DFT results

DFT (r2SCAN) run on monoclinic Ge2O9Ta2 (No. 15), (111) surface plane finished: surface energy = 1.01 J/m²
DFT-PBEsol run on hexagonal C3SnZr4 (No. 194), (10-10) surface plane finished: work function = 3.69 eV
DFT (r2SCAN) run on monoclinic Ba2C9Sr4 (No. 12) finished: density = 4.36 g/cm³, energy above competing phases = 33 meV/atom, cohesive energy = 5.45 eV/atom
DFT (r2SCAN) run on spinel Cr2CuSe4 finished: volume = 19.9 Å³ per atom; vs measured: volume = 19.72 Å³/atom (293 K, diffraction)